Simulation summary

At the PBEsol+SOC level, hexagonal PuCl3 (#176) (biaxially strained by +1.5% in the (0001) plane) shows a net moment of 1.2 μB/atom.

At the HSE06+BSE level, rhombohedral S (#148) (under an applied pressure of 0.5 GPa) shows a binding energy of the lowest direct exciton of 0.821 eV.

According to r2SCAN meta-GGA, orthorhombic TiWTa (#38) (keeping the TaWMo lattice) has a density of states within about 0.2 eV of the Fermi level of 1.051 states/eV per atom, a Drude plasma energy (mean over directions) of 5.569 eV and a resistivity times mean free path, ρλ (mean over directions) of 7.311 10⁻¹⁶ Ω m².

According to DFT (PBEsol), orthorhombic TiLi2O3 (#65) has a volume of 9 Å³/atom. Experiment gives TiLi2O3 (C2/c) a volume of 8.86 Å³/atom (diffraction).